Calculated properties

hexagonal Be-Zn compound Be5Zn [No. 191]; GGA-PBE; lowest ω_opt(Γ) (< 0 if imaginary): -173.7 1/cm
trigonal Nb-Mo compound NbMo2 [No. 164]; GGA-PBEsol; lowest ω_opt(Γ) (< 0 if imaginary): 203.9 1/cm
trigonal ordered AlAs0.5Sb0.5 [No. 156]; PET-OMat-S+D3(BJ) (machine-learned potential); lowest ω_opt(Γ) (< 0 if imaginary): 34.48 1/cm
chalcopyrite CuInSe2 [No. 122], 1 GPa; SevenNet-l3i5 (machine-learned potential); lowest ω_opt(Γ) (< 0 if imaginary): 51.65 1/cm
tetragonal BiCuSeO [No. 129], (110) biaxial strain, ε = -2%; GGA-PBEsol; lowest ω_opt(Γ) (< 0 if imaginary): 51.75 1/cm
hexagonal manganese telluride MnTe [No. 194]; optB88-vdW (remark: doubtful: it relaxed to a cell whose proportions differ from the given one's by over 8%); lowest ω_opt(Γ) (< 0 if imaginary): 105.7 1/cm
cubic tin sulfide SnS2 [No. 227], uniaxially strained by +2% along [110]; GGA-PBEsol; lowest ω_opt(Γ) (< 0 if imaginary): 57.02 1/cm
antifluorite Rb2S [No. 225], -3% equibiaxial strain in (001), other strain components zero; GGA-PBE; lowest ω_opt(Γ) (< 0 if imaginary): 83.68 1/cm; ⟨ε∞⟩: 3.218
tetragonal ordered CsSn0.5Ge0.5Cl3 [No. 123]; LDA; lowest ω_opt(Γ) (< 0 if imaginary): -113.0 1/cm
cubic iridium silicide IrSi2 [No. 225], +2.4% axial strain along [001] at fixed cross-section; PET-OMAD-S (machine-learned potential); lowest ω_opt(Γ) (< 0 if imaginary): 248.8 1/cm
rhombohedral lithium bismuth oxide LiBiO3 [No. 148], in the unit cell of LiNbO3; r²SCAN; lowest ω_opt(Γ) (< 0 if imaginary): 98.01 1/cm
GeSSe, freestanding sheet; GGA-PBE; lowest ω_opt(Γ) (< 0 if imaginary): 129.6 1/cm
orthorhombic ordered Ge0.25Si0.75O2 [No. 65], (001) biaxial strain, ε = +0.5%; GGA-PBEsol; lowest ω_opt(Γ) (< 0 if imaginary): 202.9 1/cm; ⟨ε∞⟩: 3.677; long-wavelength index of refraction (isotropic average): 1.918
orthorhombic cesium gold chloride CsAu2Cl3 [No. 63]; PET-OMat-S (machine-learned potential); lowest ω_opt(Γ) (< 0 if imaginary): -33.64 1/cm
CuAgCl2 [P-4m2], at 1 GPa; GGA-PBEsol; lowest ω_opt(Γ) (< 0 if imaginary): 27.75 1/cm
tetragonal Ag-Cu-In compound Ag2CuIn [No. 119]; MACE-MPA-0 (machine-learned potential); lowest ω_opt(Γ) (< 0 if imaginary): 80.64 1/cm
CuAu-I-type GaAs0.5Sb0.5; PET-OMat-S (machine-learned potential); lowest ω_opt(Γ) (< 0 if imaginary): 64.63 1/cm
rhombohedral ordered ZnSe0.5Te0.5 [No. 160]; LDA; lowest ω_opt(Γ) (< 0 if imaginary): 47.43 1/cm
tetragonal Ru-Al compound RuAl2 [No. 139]; revPBE; lowest ω_opt(Γ) (< 0 if imaginary): 240.7 1/cm
tetragonal Ge2Si [No. 119], (001) biaxial strain, ε = -1%; MACE-MPA-0 (machine-learned potential); lowest ω_opt(Γ) (< 0 if imaginary): 91.58 1/cm
hexagonal nickel silicide Ni7Si4 [No. 187]; GGA-PBEsol; lowest ω_opt(Γ) (< 0 if imaginary): 66.01 1/cm
chalcopyrite MgSiP2; GGA-PBE; lowest ω_opt(Γ) (< 0 if imaginary): 122.0 1/cm; ⟨ε∞⟩: 8.590; long-wavelength index of refraction (isotropic average): 2.931; vs experiment: electronic permittivity = 7.622 (single crystal, along c, ellipsometry)
hexagonal MoReS2Se2 [No. 187]; PBE+D3(BJ); lowest ω_opt(Γ) (< 0 if imaginary): 32.06 1/cm
monoclinic HfSSe [No. 12], 6 GPa; PBE+D3(BJ); lowest ω_opt(Γ) (< 0 if imaginary): 61.94 1/cm